Benchmark for DyRhIn (P-62m)

### Volume
| source | value | notes |
|---|---|---|
| lab | 20.84 Å³/atom | diffraction |
| DFT (r2SCAN) | 20.91 Å³/atom | calculated |
| DFT (PBE) | 21.4 Å³/atom | calculated |
| r2SCAN+rVV10 | 20.65 Å³/atom | calculated |